## Cd2TeSe (space group P-4m2), Ga substituting for Cd, 1 in 16
GGA-PBE results
computed widest gap near the Fermi level: 0.236 eV
computed gap between filled and empty levels: 0.000 eV

## Sc3In2N5 (space group C2/m), neutral V(N) (next to 4 In and 2 Sc), periodic cell with 30 atoms
GGA-PBE results
computed widest gap near the Fermi level: 0.601 eV
computed gap between filled and empty levels: 0.000 eV

## MgGeN2 (space group R-3m), neutral Mg vacancy, 28-atom cell
GGA-PBE results
computed widest gap near the Fermi level: 2.720 eV
computed gap between filled and empty levels: 0.000 eV
experimental value: MgGeN2 (Pna21): band gap 4.28 eV (film, optical transmittance)

## CsH2PO4 (space group P21/m)
DFT-LDA results
computed widest gap near the Fermi level: 5.021 eV
computed gap between filled and empty levels: 5.021 eV

## Ge3Si3N8 (space group C2), Sb(Ge) (site 1 of 2), on 1 of 6 sublattice sites
GGA-PBEsol results
computed widest gap near the Fermi level: 1.618 eV
computed gap between filled and empty levels: 0.000 eV

## GaAlN2 (space group P-4m2)
GGA-PBEsol results
computed widest gap near the Fermi level: 2.707 eV
computed gap between filled and empty levels: 2.707 eV

## Si2N2O (space group Cmc21), neutral Si interstitial, 40-atom cell
HSE06@PBE results
computed widest gap near the Fermi level: 3.389 eV
computed gap between filled and empty levels: 3.389 eV

## MoSSe (space group P-3m1), ε_biaxial = -3%, strain plane (0001) in the ordered-cell basis
optB88-vdW results
computed widest gap near the Fermi level: 0.690 eV
computed gap between filled and empty levels: 0.690 eV
experimental value: MoSSe (P3m1): band gap 1.96 eV (film, 1 layer, 13 K, scanning tunnelling spectroscopy)

## orthorhombic LaCrO3, N(O) (site 2 of 2), doped with 8.33% nitrogen
B3LYP results
remark: not the ground state; doubtful: the step to a band edge, which was taken from another method's bands, may not hold here
computed widest gap near the Fermi level: 0.815 eV
computed gap between filled and empty levels: 0.000 eV
experimental value: undoped LaCrO3 (Pnma): band gap 3.21 eV (powder)

## GaSe, neutral V(Se) in a sheet, periodic cell with 36 atoms
HSE06 hybrid DFT results
computed widest gap near the Fermi level: 1.406 eV
computed gap between filled and empty levels: 1.406 eV

## SnGe3SSe3 (space group R3m), neutral V(Ge) (next to 3 S and 3 Se), periodic cell with 32 atoms
RPBE results
computed widest gap near the Fermi level: 0.404 eV
computed gap between filled and empty levels: 0.000 eV

## SnGeS3Se (space group P3m1), neutral V(S) (site 3 of 3), periodic cell with 24 atoms
r2SCAN0 results
computed widest gap near the Fermi level: 1.516 eV
computed gap between filled and empty levels: 1.516 eV

## InGaP2 (space group P3m1)
PW91 results
computed widest gap near the Fermi level: 0.549 eV
computed gap between filled and empty levels: 0.549 eV
experimental value: Ga0.5In0.5P (alloy, F-43m): band gap 1.85 eV (direct)

## CdMg3F8 (space group C2/m), O(F) (site 3 of 3), doped with 6.25% oxygen
GGA-PBE results
computed widest gap near the Fermi level: 3.002 eV
computed gap between filled and empty levels: 1.197 eV

## cubic perovskite rubidium magnesium hydride, K replacing Rb, 1 in every 8 substituted
HSE06@PBE results
computed widest gap near the Fermi level: 3.377 eV
computed gap between filled and empty levels: 3.377 eV

## GaS (space group R-3m), neutral S interstitial, 28-atom cell
PBE0@PBE results
computed widest gap near the Fermi level: 3.068 eV
computed gap between filled and empty levels: 3.068 eV
experimental value: GaS (3-layer polytype, R-3m): band gap 2.55 eV (film, room-temperature photoluminescence)

## SnSi5N8 (space group Pm)
HSE03 results
computed widest gap near the Fermi level: 4.270 eV
computed gap between filled and empty levels: 4.270 eV

## RbKTiCl6 (space group F-43m)
r2SCAN meta-GGA results
computed widest gap near the Fermi level: 2.533 eV
computed gap between filled and empty levels: 2.533 eV

## Ga4TeSe2S (space group P3m1)
PBE+D4 results
computed widest gap near the Fermi level: 0.575 eV
computed gap between filled and empty levels: 0.575 eV

## MgCd5S3Se3 (space group P3m1)
WC results
computed widest gap near the Fermi level: 0.682 eV
computed gap between filled and empty levels: 0.682 eV

## 2H-WSe2 (space group P63/mmc)
rev-vdW-DF2 results
computed widest gap near the Fermi level: 0.947 eV
computed gap between filled and empty levels: 0.947 eV
experimental value: band gap 1.2 eV (n-type)

## GeSi2 (space group P3m1), neutral Si(Ge) (site 2 of 4), periodic cell with 48 atoms
HSE06 hybrid DFT results
computed widest gap near the Fermi level: 1.103 eV
computed gap between filled and empty levels: 1.103 eV

## MoTe2, 2D sheet
GGA-PBEsol results
computed widest gap near the Fermi level: 1.201 eV
computed gap between filled and empty levels: 1.201 eV

## SiO2 (space group Cm), neutral O vacancy (site 8 of 14), 36-atom cell
HSE06@PBE results
computed widest gap near the Fermi level: 6.547 eV
computed gap between filled and empty levels: 6.547 eV
experimental value: undoped SiO2 (phase not stated): band gap 9.0 eV (indirect)

## LiAlH4 (space group Cmm2), neutral Al vacancy, under +0.75% of biaxial strain in the (110) plane, 48-atom cell
PBEsol0 results
computed widest gap near the Fermi level: 3.739 eV
computed gap between filled and empty levels: 3.739 eV
net spin moment of the cell: 3 μB
largest spin moment on one atom: 0.239 μB

## B-Ta2O5, N(O) (site 1 of 3), doped with 5% nitrogen
HSE06@PBE results
computed widest gap near the Fermi level: 2.198 eV
computed gap between filled and empty levels: 1.521 eV
net spin moment of the cell: 1 μB
largest spin moment on one atom: 0.254 μB
experimental value: undoped Ta2O5 (Amm2): band gap 4.0 eV (powder, diffuse reflectance)

## LaAgOS (space group P4/nmm), neutral Ag(S), periodic cell with 32 atoms
GGA-PBEsol results
computed widest gap near the Fermi level: 1.587 eV
computed gap between filled and empty levels: 0.000 eV

## Cd5ZnSSe5 (space group Cm)
DFT-LDA results
computed widest gap near the Fermi level: 0.297 eV
computed gap between filled and empty levels: 0.297 eV

## In3P2As (space group Cm), neutral V(As), periodic cell with 30 atoms
HSE06 hybrid DFT results
computed widest gap near the Fermi level: 0.814 eV
computed gap between filled and empty levels: 0.249 eV
largest spin moment on one atom: 0.061 μB

## Y2H6P3F3 (space group P321), neutral V(F), periodic cell with 42 atoms
GGA-PBEsol results
computed widest gap near the Fermi level: 1.720 eV
computed gap between filled and empty levels: 0.694 eV

## HfZrO4 (space group P21/m)
PBE0@PBE results
computed widest gap near the Fermi level: 6.990 eV
computed gap between filled and empty levels: 6.990 eV

## SnOS (space group P213), Zr substituting for Sn, 1 in 8
HSE06@PBE results
computed widest gap near the Fermi level: 1.313 eV
computed gap between filled and empty levels: 1.313 eV